DFT results

| compound | symmetry | system | theory | remark | heat of formation [eV per atom] | measured |
|---|---|---|---|---|---|---|
| K2S3 | Cmc2_1 | - | PBE+D4 | doubtful: it includes the strain energy of another functional's geometry | -0.89 | formation enthalpy -0.969 eV per atom (at 298 K, from a table of recommended values) |
| CdCl2-type MgCl2 | - | two-dimensional (2D) nanosheet, 1-layer | PBE+D3(BJ) | - | -1.97 | - |
| NiAs-type CrTe | - | - | PBE | doubtful: it includes the strain energy of another functional's geometry | 0.00 | - |
| Na4PdPtAs4 | C2/m | - | PW91 | doubtful: it includes the strain energy of another functional's geometry | -0.44 | - |
| InSbTe3 | R3m | sheet, 1 layer | PBE+D3 | doubtful: it includes the strain energy of another functional's geometry | -0.13 | - |
| NaCd3 | Fm-3m | - | MACE-MPA-0 (machine-learned potential) | - | -0.09 | - |
| HfN | P6_3/mmc | - | PBEsol | - | -1.92 | HfN (Fm-3m): formation enthalpy -373.6 kJ/mol (298.15 K) |
| Mg3SnSe4 | Pm-3m | - | WC | - | -1.07 | - |
| CoAgCu3 | Imm2 | - | PET-OMat-S (machine-learned potential) | - | 0.20 | - |
| Ta2Mo2CN | I-4m2 | - | PBE | doubtful: it includes the strain energy of another functional's geometry | -0.50 | - |
| Zr3WRu2Si3 | Amm2 | - | PBE | doubtful: it includes the strain energy of another functional's geometry | -0.83 | - |
| ordered Ge0.4Si0.6 | C2/m | - | PBE | doubtful: it includes the strain energy of another functional's geometry | 0.02 | - |
| YAgMg | P-62m | - | AM05 | doubtful: it includes the strain energy of another functional's geometry | -0.11 | - |
| Ta3Ti5Si8 | Pmm2 | - | PBEsol | doubtful: it includes the strain energy of another functional's geometry | -0.50 | - |
| Y2AlGaO6 | R3 | - | WC | doubtful: it includes the strain energy of another functional's geometry | -3.15 | - |
| Ge2SbGaTe2Se3 | P3m1 | - | rVV10 | - | -0.20 | - |
| Sn2ScBiSb2Te8 | - | two-dimensional (2D) nanosheet | optB88-vdW | - | -0.37 | - |
| BaSrPt2Sb6 | Amm2 | - | r²SCAN | doubtful: it includes the strain energy of another functional's geometry | -0.60 | - |
| ordered Hf0.5Ti0.5N | Pmmn | - | MACE-MPA-0 (machine-learned potential) | - | -1.74 | - |
| Na5InS4 | P2_1/m | - | PBEsol | - | -1.02 | - |
| TaIrS4 | Pmn21 | - | PBE+D3(BJ) | - | -0.89 | - |
| RuNiSi2 | P2_1 | - | PBE | - | -0.60 | - |
| In3Ga2AlN6 | P3m1 | - | LDA | doubtful: it includes the strain energy of another functional's geometry | -0.57 | - |
| YScTaNbO8 | C2 | - | LAK | doubtful: it includes the strain energy of another functional's geometry | -3.48 | - |